{"compound": "molybdenum diarsenide", "space_group": "Cmc2₁, orthorhombic", "system": "-1% isotropic strain within the (001) plane", "method": "r²SCAN-L", "volume [Å³ per atom]": 17.1, "observed": "unstrained MoAs2 (C2): volume = 16.77 Å³/atom (diffraction)"}
{"compound": "Pb₂SnSTe₂", "space_group": "P3̄m1, trigonal", "method": "DFT (PBEsol)", "volume [Å³ per atom]": 29.9}
{"compound": "YPt2Sb", "space_group": "P63/mmc", "method": "PET-OMat-S (machine-learned potential)", "volume [Å³ per atom]": 20.6}
{"compound": "Ti₃TaAl₂N₂ (titanium tantalum aluminum nitride)", "space_group": "P3̄m1, trigonal", "system": "P3̄m1 ordering, 0% unlike pairs", "method": "PET-OMat-S (machine-learned potential)", "volume [Å³ per atom]": 13.4}
{"compound": "Hg3CdSe2Te2", "space_group": "R3m", "method": "r2SCAN meta-GGA", "volume [Å³ per atom]": 32.4}
{"compound": "CuMnO₂ (copper manganese oxide)", "space_group": "P1̄, triclinic", "method": "DFT (PBEsol)", "volume [Å³ per atom]": 11.2, "observed": "CuMnO2 (C2/m): volume = 11.38 Å³/atom (diffraction)"}
{"compound": "ordered AlP₀.₅As₀.₅", "space_group": "P4/mmm, tetragonal", "method": "DFT (PBEsol)", "volume [Å³ per atom]": 17.0}
{"compound": "intermetallic AgCu₅", "space_group": "R32, rhombohedral", "method": "HSE06 hybrid DFT", "volume [Å³ per atom]": 13.1}
{"compound": "zinc telluride", "space_group": "Pnma, orthorhombic", "method": "DFT (PBEsol)", "volume [Å³ per atom]": 29.3, "observed": "ZnTe (F-43m): volume = 28.08 Å³/atom (diffraction)"}
{"compound": "Zr2W2N3", "space_group": "C2/m", "method": "HSE06 hybrid DFT", "volume [Å³ per atom]": 12.2}
{"compound": "C₁₂H₁₂S₄", "space_group": "P2₁/c, monoclinic", "system": "at a pressure of 1 GPa", "method": "r²SCAN+D3(BJ)-ATM", "volume [Å³ per atom]": 9.5, "observed": "C12H12S4 (P21/c) at ambient pressure: volume = 10.66 Å³/atom (296 K, diffraction)"}
{"compound": "AsOF", "space_group": "P21", "system": "started as P21", "method": "PBEsol+D3(BJ)", "volume [Å³ per atom]": 14.6}